Simulation summary

LDA run on CsCl-type thallium iodide finished: calculated direct band gap = 1.59 eV; vs experiment: TlI (Cmcm): band gap 2.8 eV
r²SCAN run on α-SnSe (Pnma) finished: a-axis lattice constant = 11.680 Å, b = 4.124 Å, c-axis length = 4.700 Å; vs experiment: a = 11.518, b = 4.162, c = 4.444 Å (orthorhombic Pnma layered, 295 K, Pnma setting, X-ray diffraction, on the paper's own axes)
PBEsol run on stibnite (antimony trisulfide) finished: formation enthalpy = -0.30 eV/atom; vs experiment: formation enthalpy -158 kJ/mol (orthorhombic)
BLYP run on magnesium silicide (Fm3̄m, No. 225) finished: ε∞ = 15.3; vs experiment: electronic permittivity 13.3
BLYP run on Heusler Co₂MnSi finished: magnetic moment = 1.25 μ_B/atom; vs experiment: saturation moment per atom 1.268 μB (L2_1 full Heusler, 4 K, neutron diffraction)
HSE06 run on scheelite SrWO4 (I41/a) (remark: of the electrons alone, at long wavelengths) finished: index of refraction (n) = 1.78, birefringence Δn = 0.00596; vs experiment: refractive index 1.8765 (scheelite, single crystal, at 808 nm, in the basal plane, minimum deviation prism)
LDA run on rock-salt rubidium hydride (Fm3̄m, No. 225) finished: calculated direct band gap = 2.43 eV; vs experiment: optical gap 4.91 eV (at an unstated temperature, by optical transmission)
r²SCAN+D4 run on cristobalite-type boron phosphate (I4̄, No. 82) finished: static dielectric constant κ = 4.8